Calculated properties

compound & space group & system & observed & theory & result \\
\hline
ZrMo$_{2}$O$_{8}$ & P$\bar{3}$m1, trigonal & - & ZrMo2O8 (phase not stated): density = 3.9 g/cm³ & r2SCAN+rVV10 & ρ 4.07 g/cm3; cohesive energy E$_{c}$ 6.24 eV atom⁻¹ \\
KSrBi & P4/nmm & - & - & PBE & calculated direct gap E$_{g}$^dir 0.64 eV \\
CuCl & P3, trigonal & no spin & CuCl (P63mc): volume = 21.25 Å³/atom (diffraction) & r2SCAN & volume per atom 27 Å3/atom \\
BaCoGe$_{2}$O$_{6}$ & I4/m, tetragonal & - & - & r2SCAN+U & magnetic moment per atom 0.0 μB/atom \\
CsVF$_{3}$ & P6$_{3}$/mmc, hexagonal & - & - & r2SCAN+U & ρ 4.36 g/cm3; energy above the lowest-energy combination of other phases 22 meV/atom \\
KPdBi$_{2}$ & P4/nmm, tetragonal & - & - & PBE & formation energy from the elements -0.2 eV atom⁻¹ \\
CrTe2 & Pa-3 & - & - & r2SCAN & volume per atom 25 Å3/atom \\
TlP$_{4}$F & P2$_{1}$/m, monoclinic & - & - & HSE06 & calculated band gap E$_{g}$ 1.0 eV \\
NaCl-type VH & - & - & VH (phase not stated): density = 5.4 g/cm³ & PBE & ρ 5.63 g/cm3; energy above the lowest-energy combination of other phases 23 meV/atom; cohesive energy E$_{c}$ 3.98 eV atom⁻¹; total density of states (TDOS) at E$_{F}$ 0.84 per eV per atom \\
Ba$_{2}$VO$_{4}$ & I4/mmm, tetragonal & - & - & PBE+U & max. atomic moment 0.78 μB; magnetization 0.00 T; energy of the lowest non-ferromagnetic order relative to the ferromagnetic state -49 meV per magnetic atom \\
MnO & P6$_{3}$/mmc, hexagonal & - & MnO (Fm-3m): volume = 10.96 Å³/atom (diffraction) & PBE+U & volume per atom 12 Å3/atom \\
LiNO3 & R-3c & - & formation enthalpy = -1.001 eV/atom (298.15 K, National Bureau of Standards evaluation of thermochemical measurements) & HSE06 & formation energy from the elements -0.9 eV atom⁻¹ \\
Li$_{8}$MgGe & P4/nmm, tetragonal & - & - & PBE & ρ 1.36 g/cm3; cohesive energy E$_{c}$ 1.94 eV atom⁻¹; total density of states (TDOS) at E$_{F}$ 0.29 per eV per atom \\
VF3 & Pnma & - & - & r2SCAN+U & current spin polarization along the optimal direction 0.0 %; maximum altermagnetic spin splitting 0.00 eV; average altermagnetic (AM) splitting of opposite-spin bands 0.000 eV; stabilization energy of the best altermagnetic state over the best non-altermagnetic state -9.8 meV per magnetic atom \\
AlMoF$_{6}$ & Fm$\bar{3}$m, cubic & - & - & r2SCAN & magnetic moment per atom 0.0 μB/atom \\
CaEu$_{3}$S$_{4}$ & Pm$\bar{3}$m, cubic & - & - & r2SCAN & volume per atom 25 Å3/atom \\
W3Mo2Cl15 & R-3 & - & - & r2SCAN+U+rVV10 & ρ 4.40 g/cm3; energy above the lowest-energy combination of other phases 0 meV/atom \\
Ba$_{2}$TbNbO$_{6}$ & I4/m, tetragonal & - & volume = 15.19 Å³/atom (diffraction) & PBE & volume per atom 15 Å3/atom \\
Y4MgNi2BiF & I4/mcm & - & - & r2SCAN & ρ 6.10 g/cm3; cohesive energy E$_{c}$ 4.49 eV atom⁻¹; total density of states (TDOS) at E$_{F}$ 0.751 per eV per atom \\
Rb$_{2}$PdH$_{2}$ & I4/mmm, tetragonal & start: r²SCAN & - & GW (G0W0@r2SCAN) & calculated band gap E$_{g}$ 2.3 eV \\
CaAu$_{2}$Ge$_{2}$ & I4/mmm, tetragonal & - & volume = 20.08 Å³/atom (diffraction) & r2SCAN & volume per atom 20 Å3/atom \\
Cs$_{2}$SnI$_{6}$ & Fm$\bar{3}$m, cubic & - & volume = 43.67 Å³/atom (293 K, diffraction) & r2SCAN & volume per atom 46 Å3/atom \\
AgSe$_{3}$I & Pmna, orthorhombic & - & - & r2SCAN+rVV10 & ρ 5.50 g/cm3; energy above the lowest-energy combination of other phases -10 meV/atom; cohesive energy E$_{c}$ 2.66 eV atom⁻¹ \\
RbAlGe$_{2}$O$_{6}$ & Cmcm, orthorhombic & - & - & HSE06 & calculated band gap E$_{g}$ 5.9 eV \\
KCrSe & P4/nmm & start: HSE06 & - & DFT (HSE06) & HSE06 starting-point band gap for G0W0 0.44 eV \\
BiZnO2Cl & P4mm & - & - & HSE06+D3 & calculated direct gap E$_{g}$^dir 4.23 eV; calculated band gap in the presence of spin-orbit coupling 3.15 eV; ρ 6.55 g/cm3; energy above the lowest-energy combination of other phases 45 meV/atom \\
EuCl$_{2}$·2H$_{2}$O & C2/c, monoclinic & - & - & r2SCAN+D3 & volume per atom 13 Å3/atom \\
AlBO3 & P21/c & temperature: 300 & - & PET-MAD, anharmonic (SCPH), on a structure that the potential relaxed and DFT didn't & MLIP-based SCPH lowest static phonon frequency of the superlattice at 300 K 160 cm^-1; SCPH static frequency of the lowest cell-doubling phonon at 300 K with an MLIP 169 cm^-1; degree of anharmonicity at 300 K with zero-point vibrations included (SCPH, ML potential) 0.20; vibrational free energy at 300 K from SCPH with a machine-learned potential 103.0 meV/atom; temperature above which the structure is dynamically stable by SCPH with a machine-learning interatomic potential 0.0 K; lattice anharmonicity σ at 300 K (SCPH with a machine-learned force field, zero-point effects omitted) 0.16 \\
Pb$_{5}$O$_{4}$S & P2$_{1}$/m, monoclinic & - & - & r2SCAN+rVV10 & ρ 8.92 g/cm3; cohesive energy E$_{c}$ 4.12 eV atom⁻¹ \\
Ba$_{3}$Hf$_{3}$O$_{6}$(BO$_{3}$)$_{2}$ & P$\bar{6}$2m, hexagonal & - & - & r2SCAN & ρ 6.76 g/cm3; energy above the lowest-energy combination of other phases 18 meV/atom; cohesive energy E$_{c}$ 7.00 eV atom⁻¹ \\
Fe$_{2}$BO$_{4}$ & Pnma, orthorhombic & - & - & r2SCAN & formation energy from the elements -1.9 eV atom⁻¹ \\
K$_{2}$WTcO$_{6}$ & Fm$\bar{3}$m, cubic & - & - & r2SCAN+rVV10 & formation energy from the elements -2.2 eV atom⁻¹ \\